{"compound": "ordered Mg0.5Zn0.5Se", "space_group": "P-4m2, No. 115", "system": "at a pressure of 1 GPa", "method": "PBEsol on HSE06 bands+SOC", "mean mobility of electrons over crystal directions at room temperature [cm²/(V s)]": 458.9, "μ_e in the basal plane at room temperature [cm²/(V s)]": 461.1, "electron mobility along the c axis at room temperature [cm²/(V s)]": 454.4, "p-type carrier mobility at room temperature (orientational average) [cm²/(V s)]": 32.77, "hole drift mobility μ_p (⊥ c, T = 300 K) [cm²/(V s)]": 33.46, "μ_h,c (300 K) [cm²/(V s)]": 31.40}
{"compound": "Ca6Mg2C", "space_group": "Fm-3m, No. 225", "method": "r²SCAN", "theoretical density [g/cc]": 1.710, "⟨d_NN⟩ [Å]": 2.761, "length of lattice vector a [Å]": 10.54, "average of the 6 shortest interatomic distances from the C site [Å]": 2.484}
{"compound": "YScCTe", "space_group": "P-6m2, No. 187", "method": "r²SCAN", "remark": "doubtful", "phonon-limited basal-plane resistivity at room temperature [uOhm cm]": 60.44, "phonon resistivity ρ_ph parallel to c at room temperature [uOhm cm]": 301.3, "electron-phonon coupling constant λ": 0.231, "mean free path of electrons at room temperature [nm]": 7.749}
{"compound": "defect chalcopyrite MnGa2Se4", "method": "PET-OMat-S (machine-learned potential)", "remark": "without LO-TO splitting", "highest optical phonon frequency at Γ [cm^-1]": 231, "expt.": "highest zone-centre phonon 255.3 cm⁻¹ (single crystal, 295 K, polarised Raman)"}